Calculated properties

1. SrCaPb in F$\bar{4}$3m: DFT-HSE06 computed least direct gap 1.04 eV
2. calcium hexafluoroplumbate(IV) in Fm$\bar{3}$m: DFT-HSE06 computed least direct gap 6.04 eV
3. CuBr2 in P21/c: r2SCAN+rVV10 computed least direct gap 0.65 eV
4. Fe$_2$SbO$_6$ in P4$_2$/mnm: r2SCAN+U computed least direct gap 0.26 eV
5. Rb$_2$PdAu$_2$(CN)$_4$ in P$\bar{1}$: r2SCANh computed least direct gap 3.16 eV, computed band gap with spin-orbit coupling 2.93 eV, density 4.66 g/cm³, energy above competing phases 269 meV/atom
6. K$_3$SbTe$_4$ in I$\bar{4}$3m: DFT-HSE06 computed least direct gap 1.14 eV
7. KCdAs in P63/mmc: HSEsol computed least direct gap 0.48 eV, density 4.30 g/cm³, energy above competing phases 34 meV/atom
8. Ca$_2$Os$_2$O$_7$ in Imm2: DFT-r2SCAN computed least direct gap 0.45 eV [measured: Ca2Os2O7 (Imma): optical gap = 0.24 eV (roughly, a direct gap, at 20 K, by linear extrapolation of optical conductivity, on a polycrystal)]
9. RbBa$_2$Ta$_3$O$_{10}$ in P4/mmm: DFT-HSE06 computed least direct gap 3.79 eV
10. Rb$_3$ZrF$_7$ in Fmm2, without spin polarization: PBE0 computed least direct gap 8.33 eV, density 3.63 g/cm³
11. MgNiO$_2$ in R$\bar{3}$m: DFT-HSE06 computed least direct gap 5.25 eV
12. Cu$_2$MgTe$_2$ in P$\bar{3}$m1: DFT-HSE06 computed least direct gap 1.88 eV
13. Be3P2 in I41/acd: DFT-r2SCAN computed least direct gap 1.21 eV
14. KInSe$_2$ in I$\bar{4}$2d: HSEsol computed least direct gap 2.26 eV, density 4.06 g/cm³, energy above competing phases 36 meV/atom [measured: KInSe2 (C2/c): optical gap = 2.71 eV (at an unstated temperature, from a Tauc plot of absorption, on a film)]
15. LuGaF$_6$ in Fm$\bar{3}$m: r2SCAN0 computed least direct gap 10.28 eV, density 4.67 g/cm³, energy above competing phases 28 meV/atom
16. Cu2ZnTiS4 in No. 111: DFT-HSE06 computed least direct gap 2.34 eV